Computed values

SbGaO3 (R3m) / HSE06 / cell volume per atom: 12.7 Å3/atom
LiNbO3-type ZnGeO3 (R3c), at 1.5 GPa / r²SCAN / cell volume per atom: 9.5 Å3/atom
η-Mn3N2, magnetic moments reversed on every other (110) plane / r²SCAN / cell volume per atom: 10.5 Å3/atom
Hg2RhAl3 intermetallic (R-3m), P = 10 GPa / BLYP / cell volume per atom: 17.5 Å3/atom
FeCoPtAu5 intermetallic (Pmm2) / PBEsol / cell volume per atom: 15.4 Å3/atom
NiAgPd3Al intermetallic (P-6m2) / PET-OMat-S (machine-learned potential) / cell volume per atom: 14.9 Å3/atom
CS14 (R-3m), P = 1.5 GPa / PET-MAD-S 1.6+D3(BJ) (machine-learned potential) / cell volume per atom: 23.1 Å3/atom [experimental value: CS14 (R-3m) at ambient pressure: volume = 25.30 Å³/atom (diffraction)]
CdZn5Se4Te2 (P31m), biaxially strained by +1.6% in the (0001) plane / PET-MAD-S 1.6+D3(BJ) (machine-learned potential) / cell volume per atom: 25.7 Å3/atom
Ag2PbHfO4 (P-6m2) / PBEsol / cell volume per atom: 16.3 Å3/atom
Ni2CuIn (P4/mmm) / SCAN+rVV10 / cell volume per atom: 12.6 Å3/atom
Mg2Si (magnesium silicide) (Pnma), P = 4 GPa / PBEsol / cell volume per atom: 18.3 Å3/atom [experimental value: Mg2Si (Fm-3m) at ambient pressure: volume = 21.22 Å³/atom (diffraction)]
Pb4CdS3Se2 (I4mm) / r²SCAN / cell volume per atom: 26.7 Å3/atom
BaCoO2 (Cmme) / PBEsol / cell volume per atom: 14.2 Å3/atom [experimental value: BaCoO2 (P3121): volume = 16.62 Å³/atom (diffraction)]
Mo2Au intermetallic (I4/mmm) / PET-OMat-S (machine-learned potential) / cell volume per atom: 16.3 Å3/atom
Mg2Sn3O8 (magnesium tin oxide) (C2/m) / SevenNet-l3i5 (machine-learned potential) / cell volume per atom: 12.9 Å3/atom
Al5Ga2P6As (R3m), P = 2 GPa / PBEsol / cell volume per atom: 20.2 Å3/atom